orthorhombic ordered Mg0.75Cd0.25Te [Pmn21, orthorhombic] by HSE06 => calculated energy gap 2.83 eV [experimental value: Mg0.75Cd0.25Te (alloy, F-43m): band gap 2.8 eV (film)]
orthorhombic Ta2N [Pnnm, orthorhombic] by r²SCAN => calculated energy gap 0.00 eV [experimental value: Ta2N (phase not stated): band gap 0 eV (metallic, no gap)]
Gd2Si2O7 [Fd-3m] by HSE06 => calculated energy gap 5.99 eV
tetragonal Bi6O6TeBr4 [I4/mmm, tetragonal] by HSE06 => calculated energy gap 0.73 eV
tetragonal ordered Hg0.5Cd0.5Te [I-42d, tetragonal] by r²SCAN => calculated energy gap 0.31 eV
monoclinic Pt3Te22 [Cm, monoclinic] by r²SCAN+rVV10 => calculated energy gap 0.00 eV
rhombohedral Cu3Au3Ta2Se8 [R3m, rhombohedral] by HSE06 => calculated energy gap 2.43 eV
orthorhombic Al2GeO5 [Imm2, orthorhombic] by DD-r²SCANH with spin-orbit coupling => calculated energy gap 7.06 eV
tetragonal BeCdSn2P4 [I-4, tetragonal] by HSE06 => calculated energy gap 1.61 eV
MgAl2Se4 [I-42m] by DD-r²SCANH with spin-orbit coupling => calculated energy gap 3.81 eV
Mg4CuAg3Sb4 [I-4m2] by r²SCANh => calculated energy gap 0.43 eV
orthorhombic ordered Ge0.25Si0.75C [Pmc21, orthorhombic] by G0W0 with spin-orbit coupling => calculated energy gap 3.43 eV
triclinic LiMg11HgAu5Al6O24 [P-1, triclinic] by HSE06 => calculated energy gap 2.52 eV
monoclinic SiO2 [C2/m, monoclinic] by HSE06 => calculated energy gap 7.35 eV [experimental value: SiO2 (amorphous, fused silica): band gap 9.0 eV (298 K)]
delafossite CuScO2 [R-3m] by r²SCAN+U+rVV10 => calculated energy gap 2.98 eV [experimental value: optical gap 3.88 eV (3-layer polytype, powder, UV-vis absorption spectra)]
Al9O12(NO2)F2 [P-1] by HSE06 => calculated energy gap 4.59 eV
AlSi2ON3 [P63/m] by DD-r²SCANH => calculated energy gap 5.98 eV [experimental value: band gap 6.2 eV (beta-sialon, ceramic)]
trigonal BaSrZn4P4 [P-3m1, trigonal] by r²SCANh => calculated energy gap 1.26 eV
orthorhombic PbHfS3 [Cmcm, orthorhombic] by G0W0 with spin-orbit coupling => calculated energy gap 2.05 eV
ScSbSe3 [R3m] by HSE06 => calculated energy gap 1.10 eV
Ca3Mg2O2N2 [R-3m] by GW (G0W0 from r²SCAN) => calculated energy gap 4.55 eV
rhombohedral Rb4Hf4Ge3O16 [R3m, rhombohedral] by r²SCANh => calculated energy gap 4.82 eV
rock-salt LaP [Fm-3m, cubic] by HSE06 => calculated energy gap 0.12 eV
W15Te6Se10S14 [P-6] by HSE06+D3 => calculated energy gap 0.97 eV